PBE predicts that a sheet of NiCoSeTe (remark: doubtful) has a mean density of states in a window of roughly ±0.2 eV centred on EF of 0.925 states/eV per atom.
PBEsol predicts that TaNiAl2 (I4/mmm) (at p = 3 GPa) has a mean density of states in a window of roughly ±0.2 eV centred on EF of 0.785 states/eV per atom and a mean Fermi velocity ⟨vF⟩ of 2.745 10⁵ m/s.
optB86b-vdW gives TiMoSe4 (P-6m2) a mean density of states in a window of roughly ±0.2 eV centred on EF of 0.232 states/eV per atom.
PBEsol gives TaWCr2P4 (Amm2) (+6.75% shear strain between [100] and [010]) a mean density of states in a window of roughly ±0.2 eV centred on EF of 0.452 states/eV per atom, a strain energy per atom of 37.19 meV per atom and a stress in shear of 12.94 GPa.
WC predicts that Ti3CN2 (I4/mmm) (on the lattice of Hf3CN2) has a mean density of states in a window of roughly ±0.2 eV centred on EF of 0.442 states/eV per atom.
WC predicts that AuPd2Ge (Fm-3m) has a mean density of states in a window of roughly ±0.2 eV centred on EF of 0.580 states/eV per atom and a mean Fermi velocity ⟨vF⟩ of 6.145 10⁵ m/s.
AM05 predicts that NaCd3 (Pm-3m) has a mean density of states in a window of roughly ±0.2 eV centred on EF of 0.354 states/eV per atom, a Hill shear modulus of 14.87 GPa, a Young's modulus (Voigt–Reuss–Hill average) of 39.66 GPa, a second-order elastic constant C11 of 52.47 GPa, a second-order elastic constant C12 of 33.40 GPa and a second-order elastic constant C44 of 20.03 GPa.
revPBE predicts that ZrTi2NiSi4 (Pm) has a mean density of states in a window of roughly ±0.2 eV centred on EF of 0.624 states/eV per atom.
PW91 gives L10 PdFe a mean density of states in a window of roughly ±0.2 eV centred on EF of 0.685 states/eV per atom, a mean Fermi velocity ⟨vF⟩ of 4.659 10⁵ m/s, a spin polarisation near the Fermi level of -61.47 % and a largest local magnetic moment (spin contribution) of 2.923 μ_B. In the lab, it shows an ordered moment of 3.01 μB (for Fe, extrapolated from room temperature to 0 K, by neutron diffraction).
WC predicts that ordered Ta0.5Nb0.5C (R-3m) (at p = 1.5 GPa) has a mean density of states in a window of roughly ±0.2 eV centred on EF of 0.335 states/eV per atom and a mean Fermi velocity ⟨vF⟩ of 7.683 10⁵ m/s.
PBEsol predicts that a two-dimensional crystal of aluminium antimonide (AlSb) (uniaxial ΔL/L0 = +1.5% along the in-plane direction orthogonal to a shortest lattice vector) has a mean density of states in a window of roughly ±0.2 eV centred on EF of 0.484 states/eV per atom and a σ2D (uniaxial, tensile positive) of 0.200 N/m.
optB88-vdW gives ordered Hf0.6Zr0.4N (R-3m) ((0001) in-plane biaxial strain of -1.5%) a mean density of states in a window of roughly ±0.2 eV centred on EF of 0.334 states/eV per atom.
r2SCAN+rVV10 predicts that LiMo3Se6 (P-3m1) has a mean density of states in a window of roughly ±0.2 eV centred on EF of 0.537 states/eV per atom.
PBE gives Hg3B2Ge3C2 (P-6m2) (remark: doubtful) a mean density of states in a window of roughly ±0.2 eV centred on EF of 0.310 states/eV per atom.
rev-vdW-DF2 gives ordered Cd0.25Zn0.75O (P4/mmm) (remark: doubtful) a mean density of states in a window of roughly ±0.2 eV centred on EF of 0.009 states/eV per atom.
LDA predicts that CoNiAl2 (P4/mmm) ((001) in-plane biaxial strain of +3%) has a mean density of states in a window of roughly ±0.2 eV centred on EF of 0.660 states/eV per atom and a mean Fermi velocity ⟨vF⟩ of 3.509 10⁵ m/s.